## cubic platinum dibismuthide, (001)-oriented surface, film 13.7 angstroms in thickness
PBE results
mean distance to the nearest neighbour: 2.775 Å
distance between the film's outermost nuclei: 11.75 Å
shortest distance between two atoms: 2.761 Å

## orthorhombic Ti3CoPd2Ge3 in Amm2, (010)-oriented surface, film 5.7 angstroms in thickness
PET-OMat-S (machine-learned potential) results
surface energy: 1.79 J/m²

## titanium monosilicide, slab cut parallel to the (001) plane, about 10 Å thick, with carbon in place of the outermost silicon
PBEsol results
work function: 3.23 eV

## In3P2As in P3m1, (11-20) surface, 4.2 Å film
PBE results
electron affinity: 3.42 eV

## tetragonal Al2GaAs3 in I-4m2, (100)-oriented surface, film 4.0 angstroms in thickness
HSE06 results
ionization energy: 5.97 eV

## monoclinic ordered In0.5Al0.5N in Cm, O-on-N substitution (ON) (site 1 of 4), dopant: O, 25%
PBEsol results
lattice constant a: 12.06 Å
lattice constant b: 3.289 Å
lattice constant c: 5.909 Å
mean distance from the doped site to its 4 nearest neighbours: 2.094 Å
change in volume per atom: 2.017 %

## monoclinic InGa3Al2N6 in Cm, neutral N vacancy defect (VN) (next to 1 Al and 3 Ga), 24-atom cell, chemical potentials of the pure elements
LDA results
remark: doubtful: it includes the strain energy of another functional's geometry
formation energy: 4.52 eV

## cubic CuNi3Al4 in Im-3m
MACE-MPA-0 (machine-learned potential) results
formation energy: -0.55 eV per atom

## V3AsP2 in Cmcm
PBEsol results
formation energy: -0.77 eV per atom

## tetragonal ordered YOBr0.5Cl0.5 in P4mm
PBE results
density: 4.218 g/cm³
mean distance to the nearest neighbour: 2.531 Å
mean distance from Cl to its 18 nearest neighbours: 3.691 Å
mean distance from Br to its 18 nearest neighbours: 3.749 Å

## NiSb2 in Pnnm, (010) surface, 6.4 Å film
LDA results
density of states within about 0.2 eV of the Fermi level: 0.899 states/eV per atom

## trigonal ZrSSe in P3m1, two-dimensional crystal, thickness of 2 layers
vdW-DF-C09 results
calculated band gap: 0.46 eV
measured: bulk ZrSSe (alloy, P-3m1): band gap = 1.32 eV (optical absorption)

## hexagonal diamond (carbon), (0001)-oriented surface, H-passivated thin film, t = 10.4 Å
r²SCAN+D3(BJ) results
ionization energy: 3.29 eV

## FeCoB in Fmmm, (110) surface, 7.1 Å film
PBEsol results
density of states within about 0.2 eV of the Fermi level: 0.755 states/eV per atom
spin polarisation near the Fermi level: -33.99 %
largest spin moment on one atom: 2.533 μB

## rhombohedral ZrSiC2 in R3m, N-on-C substitution (NC) (3-fold site), substituted fraction x = 1/14
PBEsol results
lattice constant a: 3.265 Å
lattice constant c: 16.98 Å
mean distance from the doped site to its 3 nearest neighbours: 1.970 Å
change in volume per atom: -0.707 %

## orthorhombic barium titanate in Cmm2, +2.4% biaxial strain in the (110) plane
PBE results
lattice constant a: 5.574 Å
lattice constant b: 5.771 Å
lattice constant c: 4.304 Å

## In3Al2As4Sb in R3m, (11-20) surface, 4.3 Å film
PBE results
electron affinity: 3.66 eV

## B3 aluminum arsenide, (110)-oriented surface, film 6.1 angstroms in thickness
PBEsol+D3 results
electron affinity: 5.02 eV
measured: AlAs (zincblende, F-43m): electron affinity = 3.5 eV (298 K)

## hexagonal TiPdGe in P-62m, (10-10)-oriented surface, film 7.6 angstroms in thickness
PBEsol results
surface energy: 1.83 J/m²

## monoclinic TiTaSi4 in P2/c
r2SCAN results
remark: doubtful: it includes the strain energy of another functional's geometry
formation energy: -0.48 eV per atom

## Co8IrAg2Cu in Pm
SevenNet-l3i5 (machine-learned potential) results
volume: 12.7 Å³ per atom

## monoclinic Ga2AlP2As in Cm, (010)-oriented surface, film 3.9 angstroms in thickness
PBEsol results
electron affinity: 3.80 eV

## B2 MgLa, (110)-oriented surface, film 8.4 angstroms in thickness
r2SCAN results
density of states within about 0.2 eV of the Fermi level: 0.943 states/eV per atom

## cubic Hf4CN3 in Pm-3m, S-on-C substitution (SC), substituted fraction x = 1/4
PBEsol results
density of states within about 0.4 eV of the Fermi level: 0.296 states/eV per atom

## LiF in Fm-3m, (110) surface, 9.9 Å film
PBEsol results
ionization energy: 7.18 eV
measured: LiF (Fm-3m): ionisation energy = 12.3 eV (approximate; called work function, vacuum level to valence band top)

## orthorhombic AuCuSn2 in Imm2, (010)-oriented surface, film 10.7 angstroms in thickness
PW91 results
work function: 4.27 eV

## ZrTiN2 in P4/mmm, (110) surface, 4.4 Å film
LDA results
density of states within about 0.2 eV of the Fermi level: 0.518 states/eV per atom

## rhombohedral ordered In0.5Ga0.5P0.5As0.5 in R3m, neutral Ga vacancy defect (VGa), 28-atom cell, chemical potentials of the pure elements
AM05 results
remark: doubtful: it includes the strain energy of another functional's geometry
formation energy: 3.86 eV

## orthorhombic YTaSi2 in Pmc21
PBEsol results
density of states within about 0.2 eV of the Fermi level: 0.268 states/eV per atom

## cubic cesium hexafluoromanganate(IV) in Fm-3m
HSE06 results
magnetic moment: 0.33 μB per atom

## triclinic manganese disulfide in P-1, two-dimensional crystal, thickness of 2 layers
LDA+U results
electron affinity: 5.45 eV

## orthorhombic zinc monoantimonide in Pbca, (010)-oriented surface, film 11.7 angstroms in thickness
PBE results
surface energy: 0.32 J/m²